DFT results

AlAs (aluminum arsenide), vacancy on the Al sublattice neighboring a C substitutional on As; HSE06 (remark: C_As–v_Al(0) can rearrange into a lower defect; C_As–v_Al can rearrange into a lower defect; another spin is within 0.1 eV); total spin moment for q = 0 0 μ_B
LaRuSi$_3$(101) slab (I4mm, #107), top layer La, then Si; r2SCAN; work function 2.25 eV
YAl$_3$N$_4$ (Cm, #8), interstitial H atom; r2SCAN with HSE06 band edges (remark: further charges may be stable); E(+/-) - E$_{VBM}$ 2.99 eV; E$_{CBM}$ - E(+/-) 0.72 eV
Ag4Bi2O5 (Pnna); r2SCAN; volume per atom 16.5 Å3/atom; vs experiment: volume 16.22 Å³/atom (diffraction)